formula & space group & system & functional & remark & result & experiment \\
\hline
Zr3NbCN3 & P4/mmm, tetragonal & - & DFT (LDA) & - & density of states N(E) averaged over approximately EF ± 0.2 eV 0.360 states/eV per atom & - \\
Au3AgIn5 & I-4m2, tetragonal & - & DFT (r2SCAN) & - & enthalpy of formation -0.25 eV/atom & - \\
rh-In2O3 & - & -3% axial strain in the [1-100] direction & DFT (r2SCAN) & - & atomic volume 12.7 A^3/atom & unstrained In2O3 (R-3c): volume = 12.61 Å³/atom (diffraction) \\
MnCo3Pt2Ni2 & P-4m2 & - & DFT (LDA) & - & magnetic moment 1.27 Bohr magnetons per atom & - \\
Ca3Fe2O5Br2 & I4/mmm, tetragonal & -4.5% biaxial strain parallel to (001), zero out-of-plane strain & r2SCAN+D3(BJ) & - & nearest-neighbor distance averaged over all atoms 2.190 Å; shortest center-to-vertex distance in the O coordination polyhedron 1.856 Å; d_max from O to its first coordination shell 1.922 Å & - \\
Ta5Al & C2/m & - & r2SCAN+SOC & - & calculated E_gap 0.00 eV & - \\
Co6NiSn2Si2 & P3m1, trigonal & - & SevenNet-l3i5 (machine-learned potential) & - & enthalpy of formation -0.22 eV/atom & - \\
InBN2 & R3m, rhombohedral & - & DFT-PBEsol & - & hole effective mass (harmonic mean over directions) 0.333 m0 & - \\
Ti6AlGaN2 & Amm2, orthorhombic & using the Zr6AlGaN2 cell parameters & DFT (LDA) & - & density of states N(E) averaged over approximately EF ± 0.2 eV 0.814 states/eV per atom & - \\
As3InS6 & Cmc21, orthorhombic & - & EV93 & - & calculated E_gap 1.30 eV & - \\
BaAuGa2 & Cmcm & - & DFT-PBEsol & - & wavenumber of the lowest-lying optical phonon at the Brillouin zone centre (negative if imaginary) 53.32 1/cm & - \\
Pt2NiSn & P4/mmm, tetragonal & - & PET-OMat-S (machine-learned potential) & - & enthalpy of formation -0.35 eV/atom & - \\
AlInSi2O6 & P312, trigonal & - & HSE06+D3 & - & atomic volume 13.0 A^3/atom & - \\
W3ReO12 & I4mm, tetragonal & - & SevenNet-l3i5 (machine-learned potential) & doubtful; without LO-TO splitting & highest optical phonon frequency at Γ 1021 1/cm & - \\
Pb3HfTiMnO9 & P3m1, trigonal & - & mBJ & - & me* 1.20 m0 & - \\
Y2AuMg & Fm-3m, cubic & - & DFT (LDA) & - & density of states N(E) averaged over approximately EF ± 0.2 eV 0.894 states/eV per atom; ⟨vF⟩ 3.207 10⁵ m/s & - \\